First-principles data

PBEsol run on L10 TiGa (P4/mmm), +1.2% uniaxial strain along [001] finished: lowest optical phonon at the zone centre (negative if imaginary) = 195.8 cm⁻¹
LDA run on ordered W0.75Mo0.25O3 (I4mm, No. 107), ε_[110] = +1%, uniaxial finished: mean transverse strain = -0.356 %
PBEsol0 run on SnCSi2O8 (C2), -0.75% biaxial strain in the (001) plane (remark: doubtful: it includes the strain energy of another functional's geometry) finished: energy relative to the unstrained cell = -1.187 meV/atom
SevenNet-l3i5 (machine-learned potential) run on TiSiN2O (Cc, No. 9) finished: energy of formation = -1.7 eV per atom
RPBE run on face-centered cubic Co finished: bulk modulus = 188 GPa [measured: bulk modulus = 187 GPa (fcc)]
PBEsol run on VTi6C2N5 (R3m, No. 160), ε_biax = +0.5% in the (0001) plane finished: volume = 9 Å³ per atom
HSE06 run on zinc blende ZnTe, ε_biax = +3.6% in the (001) plane finished: calculated band gap = 1.4 eV [measured: unstrained ZnTe (sphalerite, F-43m): band gap = 2.25 eV (at Γ)]
PET-OMat-S (machine-learned potential) run on V2FeAu (P4/mmm) (remark: without LO-TO splitting) finished: top optical phonon = 256 cm⁻¹
GW (G₀W₀@PBE) run on CsPbCl2Br (P4/mmm), -1% uniaxial strain along [100] finished: calculated band gap = 2.6 eV [measured: unstrained CsPbCl2Br (alloy, Pnma): band gap = 2.88 eV]
PBE run on V2TiHfO8 (P2, No. 3), ε_biax = -1.6% in the (001) plane finished: volume = 12 Å³ per atom
PBEsol run on W2MoSi6 (C222), +1.6% biaxial strain in the (100) plane finished: energy relative to the unstrained cell = 10.68 meV/atom, mean in-plane stress, positive in tension = 7.881 GPa
PBE run on CrTiO3 (R32, No. 155), ε_biax = +1% in the (0001) plane finished: volume = 10 Å³ per atom